First-principles data

Crystal, Symmetry, System, observed, Theory, Calculated band gap [eV]
CsCrSO6, P312, uud spin arrangement, -, M11, 7.64
Ru2As3P, Pm, +1.2% biaxial strain in the (001) plane, -, GLLB-SC, 0.37
La2AgAuO4, P-1, "+2% uniaxial strain along [010], other dimensions held", -, DFT-HSE06, 3.05
Si, I4/mmm, -, "Si (diamond cubic, Fd-3m): band gap = 1.1 eV", HSE12s, 0.00
A15 Nb3Ir, -, -, "band gap = 0 eV (a metal, no gap)", SOGGA, 0.00
Hf4TiC5, R-3m, in the Ta4TiC5 lattice, -, DFT-HSE06, 0.00
LiNbRhIn, F-43m, -, -, MS0, 0.82
C7H5F2NO, P2_1, under 4 GPa, -, r²SCAN+D3(BJ), 3.60
Sr6Pt2Au, P-31m, -, -, MS-PBEl, 0.00
Sc6S2Se2Te5, C2/m, at 0.5 GPa, -, HSE06+D3, 1.17
Rb3TeO3F3, R3, on the lattice of Cs3TeO3F3, -, r²SCAN0, 5.36
C4Cl3CoO4Pb, R3, in the C4Cl3CoO4Sn lattice, -, M11, 8.34
HgMg2SeTe2, C222, -, -, DFT-HSE06, 1.00
Na2AlFeO4, P2/m, -, -, mTASK, 2.73
HfZr2Ru4Ge2Si2, Immm, -, -, HISS, 0.00
CFN, I4mm, at 4 GPa, -, HLE17, 7.06